{"formula": "orthorhombic FeTeSe", "sg": "Pmn2_1", "case": "+0.75% uniaxial strain along [010]", "xc": "PBE", "remark": "without LO-TO splitting", "highest Γ-point phonon frequency [cm⁻¹]": 276}
{"formula": "orthorhombic Ti2TaNi6Pt3", "sg": "Pmm2", "xc": "PET-OMat-S (machine-learned potential)", "minimum optical phonon frequency ω_min at the Γ point (imaginary modes negative) [cm⁻¹]": 74.61}
{"formula": "CdZn3Se4", "sg": "Pmm2", "case": "+3.6% biaxial strain in the (100) plane", "xc": "SevenNet-0 (machine-learned potential)", "strain energy [meV per atom]": 17.84, "average in-plane stress (σ_xx + σ_yy)/2 (tensile > 0) [GPa]": 3.121}
{"formula": "rhombohedral ZnTlGaO4", "sg": "R3m", "case": "+2.25% biaxial strain in the (10-10) plane", "xc": "PBEsol", "average volume per atom [Å^3/atom]": 12}
{"formula": "trigonal Pb3SSe2", "sg": "P-3m1", "xc": "LDA", "average volume per atom [Å^3/atom]": 26}
{"formula": "L12 PdCu3", "sg": "Pm-3m", "xc": "EAM (force field)", "remark": "without LO-TO splitting", "highest Γ-point phonon frequency [cm⁻¹]": 252}
{"formula": "CdSiP2", "sg": "I-42d", "case": "on the lattice of CdSiAs2", "xc": "r²SCAN", "minimum optical phonon frequency ω_min at the Γ point (imaginary modes negative) [cm⁻¹]": 71.02}
{"formula": "orthorhombic Lu2YAl3O9", "sg": "Cmmm", "xc": "PBE", "conduction-band effective mass [m₀]": 0.47}
{"formula": "trigonal Sc2AlN3", "sg": "P-3m1", "xc": "PET-MAD-S 1.6 (machine-learned potential)", "bulk modulus K [GPa]": 214}
{"formula": "rhombohedral Li8VO6", "sg": "R-3", "xc": "PBE+U", "largest atomic spin magnetic moment [Bohr magnetons]": 1.115}
{"formula": "MnPdNi2", "sg": "I4/mmm", "xc": "WC", "magnetic moment [Bohr magnetons per atom]": 1.2}
{"formula": "ilmenite NaSbO3", "sg": "R-3", "case": "+0.5% biaxial strain in the (0001) plane", "xc": "PET-OMat-S (machine-learned potential)", "average volume per atom [Å^3/atom]": 14, "expt.": "unstrained NaSbO3 (R-3): volume = 12.92 Å³/atom (diffraction)"}
{"formula": "tetragonal BaZnNF", "sg": "P4/nmm", "xc": "LAK", "hole conductivity effective mass (directional harmonic mean) [m₀]": 0.964}
{"formula": "rhombohedral AgCrSe2", "sg": "R3m", "case": "spins ferromagnetic", "xc": "LDA", "remark": "doubtful: it includes the strain energy of another functional's geometry", "ΔE_f [eV atom⁻¹]": -0.2}
{"formula": "hexagonal BaZrS3", "sg": "P6_3/mmc", "xc": "PBEsol", "remark": "doubtful: it includes the strain energy of another functional's geometry", "ΔE_f [eV atom⁻¹]": -1.8}
{"formula": "rhombohedral HfGe2N4", "sg": "R3m", "xc": "PET-MAD-S 1.6 (machine-learned potential)", "ΔE_f [eV atom⁻¹]": -0.5}
{"formula": "ZnAl2O4 spinel", "sg": "Fd-3m", "case": "-3% biaxial strain in the (001) plane", "xc": "PBE", "minimum optical phonon frequency ω_min at the Γ point (imaginary modes negative) [cm⁻¹]": 185.5, "relative permittivity ε_r (electronic contribution, averaged over directions)": 3.425, "static refractive index n(0) averaged over directions": 1.851, "double refraction (n_e − n_o)": 0.030, "expt.": "unstrained ZnAl2O4 (gahnite (spinel), Fd-3m): refractive index = 1.805 (at 589 nm, natural mineral)"}
{"formula": "NaYbS2", "sg": "R-3m", "case": "on the lattice of NaYbSe2", "xc": "HSEsol", "remark": "4f levels left out", "calculated band gap [eV]": 3.6, "expt.": "unstrained NaYbS2 (R-3m): band gap = 2.7 eV (optical absorption)"}
{"formula": "trigonal Co3Cu2", "sg": "P3m1", "case": "-2% biaxial strain in the (0001) plane", "xc": "PBE", "average volume per atom [Å^3/atom]": 11}
{"formula": "LaTiAl2O6", "sg": "P-3m1", "xc": "PBE", "ΔE_f [eV atom⁻¹]": -2.9}
{"formula": "chalcopyrite ZnSiAs2", "sg": "I-42d", "case": "-3% biaxial strain in the (001) plane", "xc": "PET-OMat-S (machine-learned potential)", "strain energy [meV per atom]": 14.72, "average in-plane stress (σ_xx + σ_yy)/2 (tensile > 0) [GPa]": -3.653}
{"formula": "trigonal ScIn4GaN6", "sg": "P3m1", "xc": "SevenNet-0 (machine-learned potential)", "elastic tensor component C44 [GPa]": 45.45, "VRH Poisson's ratio": 0.327, "longitudinal wave velocity of the polycrystalline aggregate [km/s]": 5.592, "v_t (polycrystal) [km/s]": 2.834, "Θ_D (elastic) [K]": 382.6}
{"formula": "rhombohedral LuPb2TaO6", "sg": "R3", "case": "on the lattice of LaPb2TaO6", "xc": "HSEsol", "calculated band gap [eV]": 3.2}
{"formula": "cubic FePt", "sg": "Pm-3m", "xc": "PBEsol", "remark": "not the ground state", "magnetic moment [Bohr magnetons per atom]": 1.7, "expt.": "FePt (L1_0, P4/mmm): saturation moment per atom = 1.7 μB (approximate value, magnetometry)"}